Simulation summary

[rev-vdW-DF2] monoclinic WMo₂S₆ [No. 8], freestanding sheet, 1 layer: computed minimum direct band gap = 1.644 eV
[HISS] YInO3 [Pnma]: computed minimum direct band gap = 5.217 eV
[r2SCAN+SOC] orthorhombic CdSiN₂(010) surface [No. 33], 6.7 Å film: computed minimum direct band gap = 2.174 eV
[HISS] triclinic SnZnO₂(001) surface [No. 2], 4.4 Å film: computed minimum direct band gap = 3.877 eV
[r2SCAN+D3(BJ)] monoclinic PtSe₂Br₂ [No. 12]: computed minimum direct band gap = 1.051 eV
[DFT-LDA] stishovite (SiO₂) [No. 136]: computed minimum direct band gap = 5.533 eV; vs lab value: optical gap 8.75 eV (single crystal, 290 K, optical absorption threshold)
[HISS+SOC] monoclinic Pb₂PdCl₆(001) surface [No. 14], 12.1 Å film: computed minimum direct band gap = 3.718 eV
[HSE06+D3(BJ)] monoclinic PtTeSe₄ [No. 12], freestanding sheet, 2 layers: computed minimum direct band gap = 0.637 eV
[HSE] rhombohedral CaZrO₃(0001) surface [No. 148], 10.1 Å film: computed minimum direct band gap = 4.717 eV
[HSEsol] wurtzite CdO(112̄0) surface, 7.2 Å film: computed minimum direct band gap = 1.891 eV; vs lab value: bulk CdO (Fm-3m): smallest direct gap 2.28 eV
[HSE] tetragonal Rb₂PdH₄ [No. 139]: computed minimum direct band gap = 3.821 eV
[HSE] monoclinic NbVO₅(010) surface [No. 11], 3.7 Å film: computed minimum direct band gap = 3.902 eV